Computed values

compound & symmetry & case & experimental value & theory & remark & result \\
\hline
Cd2 Pb2 Se5 Sn1 & P$\bar{1}$ & P-1 order with 50% unlike pairs & - & DFT-r2SCAN & doubtful: it includes the strain energy of another functional's geometry & energy of formation -0.6 eV/atom \\
La1 S2 Tl1 & R$\bar{3}$m & - & - & DFT-PBEsol & - & static permittivity 23 \\
Hg1 S4 Zn3 & P3m1 & -2% biaxial strain in the (0001) plane & - & Stillinger-Weber (force field) & - & energy relative to the unstrained cell 5.300 meV/atom; mean in-plane stress, positive in tension -1.877 GPa \\
C$_5$H$_6$N$_2$O$_5$ & P$\bar{1}$ & at 1 GPa & C5H6N2O5 (P-1): a = 5.899, b = 6.929, c = 9.592 Å (single crystal, 298 K, single-crystal X-ray diffraction, on the paper's own axes) & rVV10 & - & lattice constant a 5.780 Å; lattice constant b 6.481 Å; lattice constant c 9.203 Å; density 1.864 g/cm³; mean distance to the nearest neighbour 1.124 Å; shortest distance from N to its first shell of neighbours 1.043 Å \\